Computed values

compound, space group, case, method, remark, cell volume per atom [Å^3/atom], measured
trigonal Hf2ZrPb3O9, No. 164, -, r2SCAN+rVV10, -, 14.1, -
YNbO4, P-4m2, at 10 GPa, SevenNet-0 (machine-learned potential), doubtful, 11.0, YNbO4 (C2/c) at ambient pressure: volume = 12.36 Å³/atom (diffraction)